According to r2SCAN, K2ZnP2O7 (P42/mnm) has an atomic volume of 14.6 Å3/atom. Experiment gives it a volume of 14.56 Å³/atom (diffraction).
At the r2SCAN level, CeHfO₄ (I4₁/a) shows an atomic volume of 12.4 Å3/atom.
At the r²SCAN+rVV10 level, K₂SmP₂S₇ (C2) shows an atomic volume of 26.0 Å3/atom.
According to r2SCAN, TiV₂Tc₂ (R-3m) has an atomic volume of 14.0 Å3/atom.
At the r²SCAN+rVV10 level, Ag₂TiS₃ (P31m) shows an atomic volume of 19.6 Å3/atom.
At the r2SCAN level, Ga₈B₇N₇Cl₂₄ (P1) shows an atomic volume of 23.6 Å3/atom.
According to r²SCAN+rVV10, Y₁₂O₁₁(O₂)₇ (P1) has an atomic volume of 12.7 Å3/atom.
According to r2SCAN, Ca₅Y₄Os₃O₁₈ (Pc) has an atomic volume of 12.8 Å3/atom.
At the PBEsol level, Zr₂Ta₃C₄Bi₂ (P-3m1) shows an atomic volume of 15.5 Å3/atom.
According to r2SCAN, CaRh₂B₂ (Fddd) has an atomic volume of 14.4 Å3/atom. Experimentally, it has a volume of 14.29 Å³/atom (diffraction).
At the HSE06+D3 level, Rb3Mg2ZnAs3 (Pmmn) shows an atomic volume of 25.7 Å3/atom.
According to r²SCAN+U, Mg₁₁Ni₂₄VO₃₆ (Cmmm) has an atomic volume of 9.2 Å3/atom.
According to r2SCAN, ZrGe (Pnma) has an atomic volume of 18.8 Å3/atom.
According to r2SCAN, CoGa₅O₉ (P-1) has an atomic volume of 10.2 Å3/atom.
At the r2SCAN level, Sr₂NiO₄ (Pnma) shows an atomic volume of 14.6 Å3/atom.
At the r2SCAN level, VCo₃Si₄ (R3) shows an atomic volume of 11.4 Å3/atom.
At the r²SCAN+rVV10 level, Ba₃Cu₂Ge₂O₃ (I4/mmm) shows an atomic volume of 18.9 Å3/atom.
At the r2SCAN level, orthorhombic cobalt diselenide shows an atomic volume of 17.4 Å3/atom. Experimentally, CoSe2 (Pa-3) has a volume of 16.76 Å³/atom (diffraction).
According to r²SCAN+rVV10, BiIn₂O₂F₅ (Cmc2₁) has an atomic volume of 12.9 Å3/atom.
According to r2SCAN, CoRuAlSi (P4mm) has an atomic volume of 11.9 Å3/atom.
According to LDA, Ni₁₆GaSi₃₁ (I-43m) has an atomic volume of 12.8 Å3/atom.
At the r²SCAN+rVV10 level, NaAg (Fm-3m) shows an atomic volume of 26.2 Å3/atom.
According to r2SCAN, Cu4GeSe4 (R3m) has an atomic volume of 20.0 Å3/atom.
According to r2SCAN, Ni5AlSe (P4/mmm) has an atomic volume of 12.0 Å3/atom.